crystal  space group  system  functional  remark  result  measured
(10-12)-oriented CeCo4B surface  P6/mmm  -  r2SCAN  -  surface energy per unit area 2.16 J m-2  -
orthorhombic silver(I) chromate  -  -  HSE06  -  atomic volume 14.5 Å³ per atom  volume = 13.99 Å³/atom (diffraction)
magnesium dimolybdate  P2_1/c  -  HSE06  -  calculated E_gap 5.11 eV  -
SrAg2SnSe4  I222  -  HSE06+D3  -  calculated direct gap E_g^dir 1.10 eV; calculated band gap including spin-orbit coupling 0.49 eV; ρ_calc 6.02 g/cc; E_hull (compound itself excluded from the hull) 25 meV atom⁻¹  -
potassium tetraperoxoniobate  I-42m  -  r2SCAN+rVV10  -  ρ_calc 3.21 g/cc; E_hull (compound itself excluded from the hull) 101 meV atom⁻¹; cohesive energy of the solid 4.28 eV per atom  -
Hf6C  P-31m  dilute Ta solute  r2SCAN  -  solution energy of Ta relative to its pure element 0.33 eV; solution enthalpy ΔH_sol of Ta at the solid solubility limit 0.33 eV; volume change per Ta solute atom -4.7 Å3  -
Hf4N3  C2/m  -  r2SCAN  -  formation energy -1.65 eV per atom  -
Ba8Ti3Nb4O24  P-3m1  -  r2SCAN  -  K_0 132 GPa  -
Ta27S50  P1  -  r2SCAN  -  K_0 66 GPa  -
TiV4W  C2/m  (010) surface  r2SCAN  -  surface energy per unit area 2.49 J m-2  -
HfMoTc  Imma  -  r2SCAN  -  atomic volume 17.3 Å³ per atom  -
Er2InTe  R-3m  -  r2SCAN  4f moments left out  magnetic moment per atom 0.00 μB per atom  -
CeRu2CP  Cmcm  (110) surface  r2SCAN  -  work function Φ 2.00 eV  -
(131)-oriented MnCoB3 surface  Cmcm  -  PET-MAD, on structures that it relaxed and DFT didn't  on (131), next to B and Co  MLIP energy of adjacent coadsorbed H2 fragments (MLIP-relaxed structures) -0.51 eV  -
NiCu8  I4/mmm  -  r2SCAN  -  modulus of rigidity 63 GPa; E 168 GPa  -
Ag2HgSnSeS3  Cm  -  r2SCAN+rVV10  -  formation energy -0.28 eV per atom  -
Ag2Ga2TeSe3  C2  -  the study of doping limits (r2SCAN+rVV10, against HSE06's band edges)  -  n-type doping limit below the conduction band minimum 0.447 eV; lowest Fermi level attainable by p-type doping, referenced to the VBM -0.03 eV  -
CaTi3O7  Pnma  Cl dopant on an O site  the study of a defect in HSE06 (with r2SCAN's lattice and size correction)  -  HSE06 donor ionization energy 1.32 eV; distance of the deepest charge transition level from the closer band edge, calculated with HSE06 1.32 eV  -
BiAsTe3  P2_1/m  Fe dopant on a Bi site  r2SCAN+rVV10, against HSE06's band edges  -  defect acceptor level above the valence band edge 0.50 eV; min(E_T − E_V, E_C − E_T) for the deepest defect level 0.37 eV  -
β-indium monoselenide  -  Ti dopant on a Se site  the study of a defect (r2SCAN+rVV10, against HSE06's band edges)  -  defect formation enthalpy at mid-gap E_F under the growth conditions most favourable to the defect 3.05 eV  -
ZrSnO4  Cmmm  F interstitial defect  the study of a defect (r2SCAN, against HSE06's band edges)  -  defect formation enthalpy at mid-gap E_F under the growth conditions most favourable to the defect 2.68 eV; interstitial incorporation energy of fluorine from its elemental phase, with the Fermi level at the centre of the band gap -0.12 eV  -
Sc2VTe4  Cm  -  r2SCAN  -  calculated direct gap E_g^dir 0.65 eV; calculated band gap including spin-orbit coupling 0.35 eV  -
Ge5Te6  C2/m  -  r2SCAN  -  formation energy 0.00 eV per atom  -
ErBi2O4I  P4/mmm  -  the study of doping limits (r2SCAN, against HSE06's band edges)  -  n-type doping limit below the conduction band minimum -0.32 eV; lowest Fermi level attainable by p-type doping, referenced to the VBM 0.36 eV  -